When Cr3Se4 (C2/m) is measured, b = 3.607 Å (diffraction, on the paper's own axes). When unstrained Cr3Se4 (monoclinic, NiAs-related, C2/m) is measured, the density is 5.818 g/cm³ (X-ray density, X-ray diffraction). Calculations on monoclinic Cr3Se4 (under uniaxial strain of +1.6% in the [010] direction) with PBE yield a unit-cell edge length a of 13.28 Å, a cell length b of 3.732 Å, a lattice constant c of 6.404 Å, a ρ of 5.559 g/cm3, a nearest-neighbor distance averaged over all atoms of 2.550 Å and a shortest center-to-vertex distance in the Se coordination polyhedron of 2.513 Å.
Calculations on Ta3NbO10 in Amm2 (-1.6% biaxial strain in the (001) plane) with PBEsol yield a unit-cell edge length a of 7.026 Å, a cell length b of 7.035 Å, a lattice constant c of 9.589 Å, a ρ of 5.576 g/cm3, a nearest-neighbor distance averaged over all atoms of 1.866 Å and a shortest center-to-vertex distance in the Ta coordination polyhedron of 1.862 Å.